Calculated properties

Cd₂Zn₃S₄Se (R3m, no. 160) by HSE06 → computed band gap 2.42 eV
PtPb₂ (Fm3̄m, no. 225), constrained to the PtIn₂ lattice by LDA+SOC → electronic density of states near the Fermi level (within about 0.2 eV) 0.406 states/eV per atom, mean carrier speed at the Fermi energy 8.069 10⁵ m/s
NbFe4Pd (F-43m) by r2SCAN+rVV10 → electronic density of states near the Fermi level (within about 0.2 eV) 0.607 states/eV per atom, spin polarization P close to the Fermi level -38.13 %, maximum local spin moment 2.611 μ_B
HfNb₃PdIn (P1, no. 1) by PET-MAD-S 1.6 (machine-learned potential) → ΔHf -0.20 eV/atom
Ag2NaLiZn2Se4 (C222), on the lattice of K2NaLiZn2Se4 by vdW-DF2 → electronic density of states near the Fermi level (within about 0.2 eV) 0.152 states/eV per atom
1T-SnSe2 (P-3m1) by vdW-DF → volume 30.4 Å³ per atom [lab value: volume 25.74 Å³/atom (diffraction)]
Ga₂Se₃ (I4₁md, no. 109), +1.2% isotropic strain within the (001) plane by PET-OMAD-S (machine-learned potential) → volume 28.1 Å³ per atom [lab value: unstrained Ga2Se3 (Cc): volume 24.56 Å³/atom (diffraction)]
Ca₂RuN₂ (I4/mmm, no. 139) by r2SCAN-L → computed band gap 0.00 eV
Ta2WAl9 (Fmmm) by MACE-MPA-0 (machine-learned potential) → Voigt–Reuss–Hill shear modulus 104.1 GPa, Young's modulus (Voigt–Reuss–Hill average) 257.1 GPa, isotropic Poisson ratio (VRH) 0.235, isotropic aggregate VP 6.415 km s⁻¹, vt (polycrystal) 3.778 km s⁻¹, θD^el 505.9 K
PbAg₂Se₂ (I4/mmm, no. 139) by MS0 → median optical transition energy E_med 2.320 eV
Cu₂AuAg₆Sn₃ (C2/m, no. 12) by r2SCAN → ΔHf 0.08 eV/atom
B2NP (P-4m2), -2% biaxial strain in the (001) plane by r2SCAN → cell parameter a 2.844 Å, c lattice constant 4.171 Å, density 3.278 g/cc, nearest-neighbor distance averaged over all atoms 1.717 Å, shortest bond length from N to its first coordination sphere 1.664 Å, first-shell N bond distance (max.) 1.664 Å
LiAuH₂ (R3̄m, no. 166) by PBEsol → volume 10.1 Å³ per atom
CaMnSi₂O₆ (R3̄, no. 148) by r2SCAN → ΔHf -2.62 eV/atom [lab value: CaMnSi2O6 (clinopyroxene, C2/c): formation enthalpy -2947.2 kJ/mol (298 K)]
Pb4O2SBr2 (C2/m) by PBEsol → mh* (harmonic average over directions) 1.249 m_0, Voigt–Reuss–Hill shear modulus 14.93 GPa, Young's modulus (Voigt–Reuss–Hill average) 38.59 GPa, isotropic Poisson ratio (VRH) 0.292, isotropic aggregate VP 2.556 km s⁻¹
Na₂SiSeO₆ (R3, no. 146), +1.5% isotropic strain within the (112̄0) plane by r2SCAN (remark: without LO-TO splitting) → highest Γ-point phonon frequency 773 1/cm